DFT results

formula, functional, a-axis lattice constant [Å], b [Å], unit-cell edge length c [Å], density [g/cm³], average nearest-neighbor distance ⟨d_NN⟩ [Å], distance from copper to the closest atom in its first coordination shell [Å], measured
wurtzite-stannite CZSiS, DFT-r2SCAN, 7.312, 6.410, 6.115, 4.042, 2.199, 2.273, "a = 7.437, b = 6.4, c = 6.139 Å (single crystal, 296 K, single-crystal X-ray diffraction, on the paper's own axes), density 3.964 g/cm³ (orthorhombic, calculated from X-ray cell)"